Computed values

* Zr<sub>2</sub>V<sub>3</sub>Cr (R-3m, #166): WC computed band gap 0.00 eV
* PbGe<sub>3</sub> (I-42d, #122): r2SCAN density 6.552 g/cm³, mean distance to the nearest neighbour 2.541 Å, lattice constant a 6.018 Å, lattice constant c 11.90 Å, mean distance from the Pb site to its 4 nearest neighbours 2.724 Å
* Tl<sub>2</sub>BiO<sub>5</sub> (C2/c, #15): HSE06 density of states within about 0.4 eV of the Fermi level 0.145 states/eV per atom
* dimanganese phosphide (Mn<sub>2</sub>P) (P6<sub>3</sub>/mmc, #194): TM density of states within about 0.2 eV of the Fermi level 0.834 states/eV per atom
* barium cuprate (BaCuO<sub>2</sub>) (Cmmm, #65): HSE06 volume 15.2 Å³/atom
* ordered GaTe<sub>0.5</sub>S<sub>0.5</sub> (P6<sub>3</sub>mc, #186): rev-vdW-DF2 computed band gap 0.58 eV
* Y<sub>3</sub>HfO (Pm-3m, #221): r2SCAN bulk modulus 79 GPa
* LaMnTiSi<sub>2</sub> (I-4m2, #119): LDA net magnetic moment 0.24 μB/atom
* wurtzite-kesterite copper zinc silicon sulfide, biaxially strained by -1.5% in the (001) plane: MACE-MPA-0 (machine-learned potential) volume 18.2 Å³/atom; vs measured: unstrained Cu2ZnSiS4 (Pmn21): volume = 18.26 Å³/atom (296 K, diffraction)
* TeSe<sub>3</sub>O (P1, #1): PBEsol hole mass (harmonic mean over directions) 0.740 m_e
* In<sub>6</sub>N<sub>4</sub>PAs (P3m1, #156): r2SCAN volume 18.9 Å³/atom
* bismuth diselenide (BiSe<sub>2</sub>) (C2/m, #12), biaxially strained by +1.5% in the (001) plane: HSE06+D3(BJ) computed smallest direct gap 1.278 eV
* beryllium selenide (BeSe) (P-3m1, #164): GLLB-SC hole mass (harmonic mean over directions) 0.507 m_e
* VB<sub>3</sub> (R-3m, #166): PBEsol+DMFT largest lasting moment of a d shell in the paramagnet 0.066 μB, largest instantaneous moment of a d shell 1.758 μB, mass enhancement of the quasiparticles 1.164
* Cu<sub>3</sub>Ni<sub>2</sub> (P-3m1, #164): r2SCAN density of states within about 0.2 eV of the Fermi level 1.035 states/eV per atom
* TiNb<sub>3</sub>Ga<sub>4</sub> (Pmm2, #25): LDA density of states within about 0.2 eV of the Fermi level 0.416 states/eV per atom
* Pd<sub>3</sub>B<sub>2</sub> (Imma, #74): r2SCAN computed band gap 0.00 eV
* As2Se3 (C2/m), +1% uniaxial strain along [010]: r²SCAN+D3(BJ) volume 24.0 Å³/atom; vs measured: unstrained As2Se3 (C2/m): volume = 23.13 Å³/atom (diffraction)
* ordered RuGe<sub>0.5</sub>Si<sub>0.5</sub> (P2<sub>1</sub>, #4): LAK (remark: doubtful: the gap is so narrow that the bands may be inverted) mean electron effective mass 1.32 m_e
* MgSnN2 (Cm): vdW-DF-cx (remark: doubtful) hole mass (harmonic mean over directions) 1.370 m_e
* ordered Sn<sub>0.2</sub>Si<sub>0.8</sub>C (R3m, #160): PBEsol formation energy 0.04 eV/atom
* Ni<sub>6</sub>Zn<sub>2</sub>N (P4/mmm, #123): optB86b-vdW (remark: doubtful: it includes the strain energy of another functional's geometry) formation energy -0.18 eV/atom
* Na<sub>3</sub>Ag<sub>3</sub>As<sub>2</sub> (R-3m, #166), +1.2% axial strain in the [1-100] direction: HSE06 volume 23.9 Å³/atom
* Pt<sub>3</sub>PdNi<sub>4</sub> (Pmm2, #25): PBEsol+DMFT largest lasting moment of a d shell in the paramagnet 0.401 μB, largest instantaneous moment of a d shell 1.060 μB, mass enhancement of the quasiparticles 1.893